First-principles data

Experimentally, PbS (Fm-3m) has a highest zone-centre phonon of 65.04 cm⁻¹ (300 K, zone-centre TO phonon). DFT-LDA gives galena (lead(II) sulfide) (Fm3̄m, no. 225) (remark: without LO-TO splitting) a highest zone-center phonon of 80 cm⁻¹.

HSE06 hybrid DFT predicts that CaSnP2 (I-42d) (remark: without LO-TO splitting) has a highest zone-center phonon of 360 cm⁻¹.